First-principles data

Task: estimate the DFT (PBEsol) result for Ca5ZnO6 (Amm2, No. 38).
Answer: ΔEf -2.66 eV atom⁻¹

Q: What does r2SCAN meta-GGA give for ThTc2Si2 (I4/mmm)?
A: The V/N is 17.8 Å^3/atom.

Q: What does GW (G₀W₀@PBE) give for MgZnO2 (R-3m, No. 166) (+2.4% biaxial strain in the (0001) plane)?
A: The calculated min. direct gap is 4.496 eV.
Experiment gives MgZnO2 (alloy, P63mc) a band gap of 4.5 eV (film).

Q: What does DFT (PBEsol) give for HfZr3O8 (I-42m, No. 121) (-1% uniaxial strain along [110])?
A: The avg. transverse strain εT is 0.345 %.

Q: What does AM05 give for Sr2ZrFeO6 (Fm-3m, No. 225)?
A: The total magnetic moment per atom is 0.20 μB/atom.

Task: estimate the DFT (PBEsol) result for ThCr2Si2-type BaPd2As2 (I4/mmm, No. 139).
Answer: V/N 20.8 Å^3/atom

Task: estimate the PET-OMat-S (machine-learned potential) result for HfNbSi2 (R-3m, No. 166).
Answer: lowest zone-centre optic mode frequency (negative when imaginary) 129.6 1/cm

Task: estimate the r2SCAN meta-GGA result for Cu2TlSe2 (I4/mmm).
Answer: density ρ 7.645 g/cm3, average nearest-neighbor distance 2.645 Å, a-axis lattice constant 3.857 Å, c 14.29 Å and average distance from the Se site to its 4 nearest neighbors 2.452 Å
Measurements on it find a = 3.857, c = 14.038 Å.

Q: What does PBE+D3(BJ) give for Ga4Se3S (P3m1, No. 156) (+2% uniaxial strain along [1-100])?
A: The avg. transverse strain εT is -0.487 %.

Task: estimate the DFT-LDA result for CaIn2 (Fd-3m, No. 227).
Answer: N(E) within ~0.2 eV of EF 0.501 states/eV per atom

Q: What does GFN1-xTB (tight binding) give for Ga3AlAs4 (Cm, No. 8) (-4.5% biaxial strain in the (010) plane)?
A: The V/N is 22.3 Å^3/atom.

Q: What does DFT (PBEsol) give for CsRbAu2O4 (Amm2, No. 38)?
A: The V/N is 23.0 Å^3/atom.

Q: What does MACE-MPA-0 (machine-learned potential) give for Co2Ag (P4/mmm, No. 123)?
A: The elastic stiffness coefficient c11 is 162.7 GPa, the elastic stiffness coefficient c12 is -5.93 GPa, the elastic stiffness coefficient c13 is 95.98 GPa, the elastic stiffness coefficient c33 is 219.7 GPa and the elastic stiffness coefficient c44 is 60.87 GPa.

Q: What does RPBE give for Na3LiZn2S4 (Imm2) (at 5 GPa)?
A: The electron effective mass m* is 0.25 m0.

Q: What does HSE06 hybrid DFT give for Lu2InGaO6 (P-3m1, No. 164)?
A: The calculated min. direct gap is 2.919 eV.

Task: estimate the r2SCAN meta-GGA result for Ta2NbC3 (Immm, No. 71) (+1.8% shear strain between [100] and [010]).
Answer: N(E) within ~0.2 eV of EF 0.304 states/eV per atom